Simulation summary

optB86b-vdW predicts that AgTlCs2Br6 [Fm-3m, cubic] has an average volume per atom of 34.2 Å^3/atom.
HSE06 predicts that C15 Ir2Sc [Fd-3m, cubic] has an average volume per atom of 16.5 Å^3/atom. As measured, it has a volume of 16.53 Å³/atom (diffraction).
r2SCAN gives Ta5Ge3 [I4/mcm, tetragonal] an average volume per atom of 16.6 Å^3/atom.
vdW-DF-cx gives beta-gallium sesquioxide [C2/m, monoclinic] an average volume per atom of 10.7 Å^3/atom. Experimentally, it has a volume of 10.44 Å³/atom (273 K, diffraction).
HSEsol gives CsCl-type RhY an average volume per atom of 19.2 Å^3/atom. Experimentally, it has a volume of 19.77 Å³/atom (diffraction).
vdW-DF-cx gives chiolite (Al3Na5F14) an average volume per atom of 11.9 Å^3/atom. In experiments on Al3Na5F14 (P4/mnc), the volume is 11.63 Å³/atom (diffraction).
BEEF-vdW gives A15 trichromium silicide an average volume per atom of 11.5 Å^3/atom. Measurements on it find a volume of 11.81 Å³/atom (diffraction).
r2SCANh predicts that Pb3Zr5 [P6_3/mcm, hexagonal] has an average volume per atom of 23.5 Å^3/atom. Measurements on Pb3Zr5 (P63/mcm) find a volume of 23.04 Å³/atom (diffraction).